Simulation summary

## NbVW$_{2}$Ge$_{4}$Si$_{4}$ in Pmma, 2 + 2 superlattice
PBE results
formation energy: -0.21 eV/atom

## ordered Si$_{0.5}$Ge$_{0.5}$ in Pmma, 4 + 4 superlattice
GFN1-xTB (tight binding) results
bulk modulus: 79 GPa

## MnBi$_{2}$Te$_{4}$, two-dimensional (2D) nanosheet, two layers, turned 180°, Te over Te
HSE03 results
computed band gap: 1.15 eV

## LuTlPI, two-dimensional (2D) nanosheet, two layers, turned 180°, Tl over Lu
HSE06 results
remark: doubtful: the run may have ended in a false, metastable or unconverged electronic or spin state
computed band gap: 1.94 eV

## InS, two-dimensional (2D) nanosheet, two layers, parallel, S over In
PBE+D3(BJ) results
binding energy of the two layers: 0.286 J/m²

## TaVNbCN$_{2}$ in Amm2, 2 + 2 superlattice
r2SCAN results
mean distance from V to its 6 nearest neighbours: 2.079 Å

## MnFeCo in I4mm
rVV10 results
remark: doubtful: the cells may be in different spin or electronic states, so their differences needn't come from the stated change
formation energy: 0.05 eV/atom

## zincblende AlP in F-43m
MACE-MPA-0+D3(BJ) (machine-learned potential) results
bulk modulus: 102 GPa
measured: bulk modulus 95 GPa

## ScAlB$_{2}$N$_{4}$ in P3m1, 2 + 2 superlattice
PBE results
electron effective mass: 1.33 m_e

## PtSe$_{2}$, two-dimensional (2D) nanosheet, two layers, parallel, Se over a deeper Se
r²SCAN+rVV10 results
ionization potential: 5.05 eV

## In$_{3}$GaAl$_{2}$As$_{6}$ in P-4m2
PBE+D3 results
hole mass (harmonic mean over directions): 0.080 m_e

## ZrWC in P3m1
PET-MAD-S 1.6 (machine-learned potential) results
shear modulus (Hill average): 61.49 GPa
Young's modulus (Hill average): 168.1 GPa
elastic constant C11: 383.0 GPa
elastic constant C12: 110.3 GPa
elastic constant C13: 132.4 GPa
elastic constant C33: 378.9 GPa

## MoSTe, sheet
LDA results
remark: doubtful
electron affinity: 5.01 eV

## TaSTe, two-dimensional (2D) nanosheet, two layers, parallel, S over Ta
LDA results
remark: doubtful
work function: 4.34 eV

## B$_{2}$PSb in R3m
HSE06 results
computed band gap: 0.95 eV

## LaCeBr$_{6}$ in P-6
PBEsol results
largest spin moment on one atom: 0.955 μB

## Sc$_{2}$TaNbO$_{8}$ in Cmmm, 1 + 1 superlattice
PBE results
volume: 12.2 Å³/atom

## PtPdTe$_{2}$Se$_{2}$ in P2/m, 1 + 1 superlattice
PBE results
remark: doubtful: it includes the strain energy of another functional's geometry
formation energy: -0.33 eV/atom

## Y$_{2}$Te$_{2}$Se, two-dimensional (2D) nanosheet
LDA results
electron affinity: 5.16 eV

## KNbO3 in P4mm
PBE results
formation energy: -2.53 eV/atom
measured: KNbO3 (orthorhombic perovskite, Amm2): formation enthalpy -1336 kJ/mol, or -2.769 eV/atom (powder, 298 K, oxide melt solution calorimetry with thermochemical cycle)

## HfZr$_{3}$C$_{2}$N$_{2}$ in Cmmm, 1 + 1 superlattice
r2SCAN results
density: 8.430 g/cm³
mean distance to the nearest neighbour: 2.302 Å
lattice constant a: 6.557 Å
lattice constant b: 9.250 Å
lattice constant c: 3.275 Å
mean distance from N to its 6 nearest neighbours: 2.316 Å

## PbGeC$_{2}$ in P6$_{3}$mc
PBE+D3(BJ) results
formation energy: 1.07 eV/atom

## LiTaO3 in R-3c
PBEsol results
lattice constant a: 5.183 Å
lattice constant c: 13.66 Å
density: 7.392 g/cm³
mean distance to the nearest neighbour: 1.971 Å
mean distance from Li to its 3 nearest neighbours: 1.968 Å
measured: a = 5.22, c = 13.763 Å (trigonal); LiTaO3 (3m, R3c): density 7.45 g/cm³ (single crystal)

## MgCu$_{2}$Si in P6$_{3}$/mmc
PBE results
density: 5.144 g/cm³
mean distance to the nearest neighbour: 2.418 Å
lattice constant a: 4.336 Å
lattice constant c: 7.117 Å
mean distance from Si to its 14 nearest neighbours: 2.843 Å

## LaYCF in P3m1, 3 + 3 superlattice
PBEsol results
computed band gap: 0.00 eV

## ordered GaTe$_{0.5}$Se$_{0.5}$, two-dimensional (2D) nanosheet, two layers, parallel, Se over a hollow
PBE+D3(BJ) results
computed band gap: 0.94 eV

## Y$_{2}$Ag$_{2}$MgSn in P3m1, 1 + 1 superlattice
PBE results
computed band gap: 0.00 eV

## PtNiSe2, sheet
optB88-vdW results
remark: doubtful: it includes the strain energy of another functional's geometry
formation energy: -0.01 eV/atom

## TaS$_{2}$, two-dimensional (2D) nanosheet
MS2 results
remark: doubtful: it includes the strain energy of another functional's geometry
formation energy: -1.10 eV/atom

## K$_{2}$TaNbO$_{6}$ in Pmm2, 2 + 2 superlattice
PBE results
density: 5.619 g/cm³
mean distance to the nearest neighbour: 2.103 Å
lattice constant a: 4.007 Å
lattice constant b: 5.740 Å
lattice constant c: 11.51 Å
mean distance from Nb to its 6 nearest neighbours: 2.027 Å

## Mg$_{3}$Sb$_{2}$P$_{4}$ in P-43m
PBEsol results
formation energy: -0.08 eV/atom

## BaAl$_{2}$PbSi in P3m1
PBE results
density of states within about 0.4 eV of the Fermi level: 0.325 states/eV per atom